Calculated properties

HSE06@PBE run on α-quartz GeO2 in P3121, (0001) surface, 5.7 Å film finished: computed VBM–CBM gap = 3.85 eV; vs measured: bulk GeO2 (hexagonal, quartz type, P3121): band gap = 6.6 eV
GGA-PBEsol run on zinc-blende ZnSe in F-43m, (110) surface, 13.9 Å slab finished: computed VBM–CBM gap = 1.65 eV; vs measured: bulk ZnSe (F-43m): band gap = 2.7 eV (bulk)
HSE run on zinc-blende indium mononitride finished: computed VBM–CBM gap = 0.39 eV; vs measured: band gap = 0.61 eV (zincblende, direct)
LDA run on rhombohedral PbBrI in R3m, 2D sheet, number of layers: 1 finished: computed VBM–CBM gap = 2.67 eV
HSE run on In6P2As3Sb in Cm finished: computed VBM–CBM gap = 0.49 eV
GGA-PBEsol run on rhombohedral As3P in R-3m, (10-11) surface, 5.4 Å slab finished: computed VBM–CBM gap = 0.00 eV
GGA-PBE run on trigonal ZrTaN2 in P-3m1 finished: computed VBM–CBM gap = 0.00 eV
HSE06@PBE run on rhombohedral YLuAl2O6 in R32 finished: computed VBM–CBM gap = 7.14 eV
HSE run on hexagonal ordered Na0.75Li0.25S in P-6m2, (11-20) surface, 10.8 Å slab finished: computed VBM–CBM gap = 2.27 eV
PBE+D3 run on rutile-type silicon(IV) oxide finished: computed VBM–CBM gap = 5.05 eV; vs measured: optical gap = 8.75 eV (single crystal, 290 K, optical absorption threshold)
B3LYP run on hexagonal YInH6O6 in P-6 finished: computed VBM–CBM gap = 5.08 eV
HSE run on tellurium (Te), film with its surfaces parallel to the (0001) planes, ≈8 Å thick, Te → Se substitution at the outermost Te sites finished: computed VBM–CBM gap = 0.00 eV
GGA-PBE run on rhombohedral lithium gallium diselenide (LiGaSe2) in R3m, (11-20) surface, 16.2 Å slab finished: computed VBM–CBM gap = 0.69 eV; vs measured: bulk LiGaSe2 (Pna21): band gap = 3.34 eV (single crystal, 298 K)
PBE+D3(BJ) run on monoclinic ordered MoS1.5Se0.5 in C2/m, 2D sheet, number of layers: 2 finished: computed VBM–CBM gap = 1.06 eV; vs measured: MoS1.5Se0.5 (alloy, P63/mmc): optical gap = 1.79 eV (1 layer, photoluminescence)
HSE run on Ba2ZrTiO6 in Fm-3m finished: computed VBM–CBM gap = 3.85 eV; vs measured: Ba2ZrTiO6 (alloy, Pm-3m): band gap = 3.3 eV (diffuse reflectance)
GGA-PBE run on orthorhombic Ru2CoNi3Al6 in Cmmm, (010) surface, 18.7 Å slab finished: computed VBM–CBM gap = 0.00 eV
PBE0@PBE run on cubic zinc monoxide (ZnO) in F-43m, (110) surface, 6.5 Å slab finished: computed VBM–CBM gap = 3.70 eV; vs measured: bulk ZnO (zinc blende, F-43m): band gap = 3.27 eV
GGA-PBE run on rock-salt hafnium(III) nitride in Fm-3m, (001) surface, 4.5 Å slab finished: computed VBM–CBM gap = 0.00 eV; vs measured: bulk HfN (Fm-3m): band gap = 0 eV (a metal, no gap)
LDA run on GeSSe in P3m1, sheet, 1 layer finished: computed VBM–CBM gap = 0.00 eV
GGA-PBEsol run on tetragonal ordered Hf0.5Zr0.5O2 in P-421m finished: computed VBM–CBM gap = 3.77 eV
HSE run on orthorhombic TaNbO5 in Pmc21 finished: computed VBM–CBM gap = 4.10 eV
r²SCAN run on orthorhombic Pb3GeSn2 in Imm2 finished: computed VBM–CBM gap = 0.00 eV
LDA run on AlOCl in Pmmn, sheet, 2 layers finished: computed VBM–CBM gap = 5.57 eV
optB88-vdW run on TaNb3AsP3 in Cm, (010) surface, 8.4 Å film finished: computed VBM–CBM gap = 0.00 eV
HSE06@PBE run on aluminum(III) oxide (Al2O3), film with its surfaces parallel to the (0001) planes, thickness t ≈ 13 Å finished: computed VBM–CBM gap = 6.58 eV
RPBE run on rhombohedral ordered In0.5Al0.5P0.5Sb0.5 in R3m, (11-20) surface, 8.4 Å slab finished: computed VBM–CBM gap = 0.96 eV
GGA-PBE run on cubic MnFePtGa in F-43m finished: computed VBM–CBM gap = 0.00 eV
HSE06@PBE run on Al2AsP in P3m1, (11-20) surface, 5.9 Å film finished: computed VBM–CBM gap = 1.79 eV
HSE run on trigonal HgCd2S2Se in P3m1, (11-20) surface, 4.2 Å slab finished: computed VBM–CBM gap = 2.66 eV
r²SCAN run on Al5GaTe3Se3, 2D sheet finished: computed VBM–CBM gap = 2.15 eV
GGA-PBEsol run on monoclinic ordered Zn0.5Cd0.5S0.25Se0.25Te0.5 in Pm (remark: doubtful: the gap is so narrow that the bands may be crossed or inverted) finished: computed VBM–CBM gap = 0.12 eV
HSE06@PBE run on AsSbSeTe2 in R3m, sheet, 2 layers finished: computed VBM–CBM gap = 0.75 eV